Computed values

Task: estimate the PBE0@PBE result for the (010) surface of SnGeO4 (P21/c) (4.7 Å film).
Answer: calculated band gap 4.22 eV

Q: What does PBEsol give for the (11$\bar{2}$0) facet of GeSiCSn (R3m) (d$_{slab}$ = 7.5 Å) (remark: doubtful: the gap is so narrow that the bands may be crossed or inverted)?
A: The calculated band gap is 0.12 eV.

Experiment gives GeS (Pnma) a band gap of 1.6 eV (nanostructure, 60 layers, absorption edge).
Q: What does LDA give for an atomically thin sheet of orthorhombic germanium(II) sulfide (Pnma) (thickness of 2 layers)?
A: The calculated band gap is 1.40 eV.

Q: What does PBE+D3(BJ) give for a neutral Al vacancy (VAl) (next to 1 Al and 3 Se) in ordered AlSe$_{0.5}$S$_{0.5}$ (R3m) (supercell size: 28 atoms)?
A: The mean outward shift of the defect site's first shell of neighbours is -0.695 Å and the largest shift of a host atom is 1.125 Å.

Q: What does PBEsol give for a neutral H vacancy (VH) (site 2 of 4) in aluminium hydride (Pnnm) (supercell size: 48 atoms)?
A: The mean outward shift of the defect site's first shell of neighbours is 0.002 Å and the largest shift of a host atom is 0.237 Å.

Q: What does WC give for rock-salt lutetium mononitride (remark: doubtful)?
A: The longitudinal speed of sound in a polycrystal is 5.507 km/s, the transverse speed of sound in a polycrystal is 3.484 km/s and the elastic Debye temperature is 484.3 K.

Task: estimate the PBE result for Bi substituting for Nb in a sheet of NbSSe (25% Bi) (remark: doubtful).
Answer: work function 5.91 eV

Task: estimate the r²SCAN result for PtPdNi$_2$Si$_2$ (P3m1).
Answer: density of states within about 0.2 eV of the Fermi level 0.380 states/eV per atom

Task: estimate the PBE result for ordered Ga$_{1.5}$Al$_{0.5}$O$_3$ (R3).
Answer: formation energy -2.11 eV/atom

Task: estimate the SevenNet-0 (machine-learned potential) result for a neutral N vacancy (VN) (next to 2 Mo and 4 Nb) in NbMoN$_2$ (Pmm2) (supercell size: 32 atoms, reference: pure elements).
Answer: formation energy 1.99 eV

Q: What does vdW-DF give for a neutral Zn-on-P antisite in chalcopyrite ZnGeP2 (I-42d) (32-atom cell, from the pure elements) (remark: doubtful: it includes the strain energy of another functional's geometry)?
A: The formation energy is 1.87 eV.

Q: What does r²SCAN give for orthorhombic barium plumbate?
A: The bulk modulus is 117 GPa.

Task: estimate the PBE result for the (11$\bar{2}$0) facet of ordered ZnSe$_{0.5}$Te$_{0.5}$ (P3m1) (d$_{slab}$ = 4.2 Å).
Answer: electron affinity 3.14 eV

Q: What does HSE06@PBE give for barium disulfide (Cmmm)?
A: The calculated smallest direct gap is 2.608 eV.

Task: estimate the LDA result for the (11$\bar{2}$0) facet of ordered AlP$_{0.5}$As$_{0.5}$ (R3m) (d$_{slab}$ = 3.9 Å) (remark: doubtful: it includes the strain energy of another functional's geometry).
Answer: surface energy 0.80 J/m2

Task: estimate the PET-OMAD-S (machine-learned potential) result for YInN$_2$ (P4/mmm).
Answer: volume 13.6 Å³/atom

Experiment gives AlSb (F-43m) a volume of 28.86 Å³/atom (diffraction).
Task: estimate the PBEsol result for cubic aluminium antimonide.
Answer: volume 29.3 Å³/atom

Task: estimate the LDA result for an atomically thin sheet of 1T-vanadium(IV) telluride (P$\bar{3}$m1) (thickness of 5 layers).
Answer: magnetic moment 0.00 μB/atom

Task: estimate the PBE+D3(BJ) result for Bi substituting for Pt (next to 6 Se) in PtSSe (P3m1) (1 in 8) (remark: doubtful: the moment doesn't fit the electron count, so bands are partly filled on this k-mesh).
Answer: net spin moment of the cell 0.529 μB and largest spin moment on one atom 0.034 μB

Task: estimate the r²SCAN result for the (100) facet of HgLiTe (Pnma) (d$_{slab}$ = 7.8 Å) (remark: doubtful: it includes the strain energy of another functional's geometry).
Answer: surface energy 0.27 J/m2

Q: What does PBE0@PBE give for a neutral Te antisite on the Sb site (TeSb) in Li$_3$SbTe$_4$ (P$\bar{4}$3m) (supercell size: 32 atoms)?
A: The calculated gap between filled and empty levels is 1.194 eV, the net spin moment of the cell is 0.998 μB and the largest spin moment on one atom is 0.089 μB.

Q: What does PBE+D3(BJ) give for Sn on the In site (SnIn) (6-fold site) in rhombohedral indium zinc sulfide (25% Sn-doped)?
A: The lattice constant a is 3.892 Å, the lattice constant c is 36.82 Å, the mean distance from the doped site to its 6 nearest neighbours is 2.708 Å and the change in volume per atom is 1.341 %.

Q: What does PBEsol give for a neutral Ga interstitial in Ga5AlAsSb5 (Pmm2) (24-atom cell)?
A: The calculated gap between filled and empty levels is 0.000 eV.

Q: What does PBE give for nickel monohydride (Fm$\bar{3}$m)?
A: The mean Fermi velocity is 4.209 10⁵ m/s.

Q: What does PBEsol give for the (110) surface of rock-salt CaSe (Fm-3m) (4.2 Å film)?
A: The surface energy is 0.73 J/m2.

Task: estimate the HSE06@PBE result for the (100) surface of InGaAl2N4 (I-4) (4.6 Å film).
Answer: ionization potential 5.38 eV

Q: What does PBEsol give for the (110) facet of Zr$_5$Te$_4$ (I4/m) (d$_{slab}$ = 15.2 Å)?
A: The density of states within about 0.2 eV of the Fermi level is 0.570 states/eV per atom.

Task: estimate the PET-OMat-S+D3(BJ) (machine-learned potential) result for an atomically thin sheet of MnBi$_2$Te$_4$ (R$\bar{3}$m) (number of layers: 1).
Answer: cleavage energy 0.41 J/m2

Task: estimate the r²SCAN result for the (11$\bar{2}$0) facet of HgZnSeTe (P3m1) (d$_{slab}$ = 6.4 Å).
Answer: ionization potential 5.62 eV

Q: What does HSE06 give for the (11$\bar{2}$0) facet of ordered Sn$_{0.5}$Ge$_{0.25}$Si$_{0.25}$ (R3m) (H-capped slab of thickness 8.7 Å)?
A: The electron affinity is 3.45 eV.

Q: What does HSE06@PBE give for an atomically thin sheet of ordered SnS$_{1.5}$Se$_{0.5}$ (Cm) (number of layers: 1) (remark: doubtful)?
A: The electron affinity is 4.90 eV.

Task: estimate the PBE result for the (100) facet of double perovskite strontium nickel molybdate (I4/m) (d$_{slab}$ = 5.6 Å) (remark: not the ground state).
Answer: largest spin moment on one atom 1.389 μB